{"compound": "wurtzite cadmium selenide", "space_group": "P6_3mc, #186", "measured": "band gap 1.7 eV (hexagonal)", "method": "HSEsol", "theoretical bandgap energy [eV]": 1.51}
{"compound": "Pd2Ni2GeSi3", "space_group": "Pm", "system": "+1.5% biaxial strain in the (001) plane", "method": "GGA-PBEsol", "atomic volume [Å^3/atom]": 13.7}
{"compound": "BaO6Ru2Sr", "space_group": "Imm2, #44", "system": "+0.5% equibiaxial strain in (001)", "method": "GGA-PBE", "D(E) averaged from about 0.2 eV below to about 0.2 eV above EF [states/eV per atom]": 0.383, "spin polarization near the Fermi level [%]": -43.12, "largest single-site spin moment (m_max) [μ_B]": 1.334, "strain-induced change in total energy [meV atom⁻¹]": 0.443, "direction-averaged in-plane stress σip (positive for tension) [GPa]": 1.352}
{"compound": "MgTi2O5 (magnesium dititanate)", "space_group": "Pmmn, #59", "method": "r2SCAN+rVV10", "remark": "doubtful: it includes the strain energy of another functional's geometry", "total-energy difference E − E_Cmcm [meV atom⁻¹]": 186.9}
{"compound": "rutile-type cobalt(II) fluoride", "method": "r2SCANh", "net magnetic moment μ [μB/atom]": 0.00}
{"compound": "AsClGaLi", "space_group": "I2_12_12_1, #24", "system": "+2% equibiaxial strain in (010)", "method": "GGA-PBE", "atomic volume [Å^3/atom]": 24.1}
{"compound": "Li2O7P2Pd", "space_group": "Imma, #74", "system": "+2.25% [100] uniaxial strain", "measured": "Li2O7P2Pd (Imma): a = 7.495, b = 12.586, c = 5.812 Å (diffraction, on the paper's own axes)", "method": "GGA-PBE", "cell length a [Å]": 6.652, "unit-cell edge length b [Å]": 13.14, "length of lattice vector c [Å]": 7.208, "ρ [g/cm3]": 3.102, "nearest-neighbor distance averaged over all atoms [Å]": 1.658, "minimum first-shell coordination distance d_min of Li [Å]": 1.984}
{"compound": "Ge2PbSnTe5", "space_group": "P3m1, #156", "system": "P3m1 ordering, 40% unlike pairs", "method": "MS2", "remark": "doubtful: it includes the strain energy of another functional's geometry", "relative energy vs. the P3m1 ordering with 20% heteroatomic pairs [meV atom⁻¹]": 6.419}
{"compound": "TaN (tantalum nitride)", "space_group": "P-62m, #189", "measured": "volume 11.34 Å³/atom (diffraction)", "method": "GGA-PBEsol", "atomic volume [Å^3/atom]": 11.2}
{"compound": "SSe3W2", "system": "freestanding sheet, in-plane uniaxial ε = +3%, ⊥ shortest lattice translation", "method": "PW91", "remark": "doubtful", "ionization energy [eV]": 5.21}
{"compound": "In2O3 (indium oxide)", "space_group": "P-3m1, #164", "method": "GGA-PBEsol", "remark": "doubtful", "orientationally averaged effective hole mass (harmonic average) [m0]": 1.146}
{"compound": "MoPtTe4", "space_group": "P-3m1, #164", "method": "optB88-vdW", "theoretical bandgap energy [eV]": 0.00}
{"compound": "Cd2Zn", "space_group": "I4/mcm, #140", "method": "DFT-LDA", "D(E) averaged from about 0.2 eV below to about 0.2 eV above EF [states/eV per atom]": 0.294}
{"compound": "As2GaIn", "space_group": "P3m1, #156", "system": "-2% equibiaxial strain in (10-10)", "method": "GGA-PBE", "lowest q = 0 optical phonon frequency ν_opt (minus sign if imaginary) [cm⁻¹]": 41.44}
{"compound": "S2Se2SiSn", "space_group": "C2, #5", "system": "+4.5% (001) biaxial strain, out-of-plane dimension fixed", "method": "GGA-PBEsol", "theoretical bandgap energy [eV]": 1.70}
{"compound": "S4SnV", "space_group": "Cmmm, #65", "method": "GGA-PBEsol", "atomic volume [Å^3/atom]": 20.2}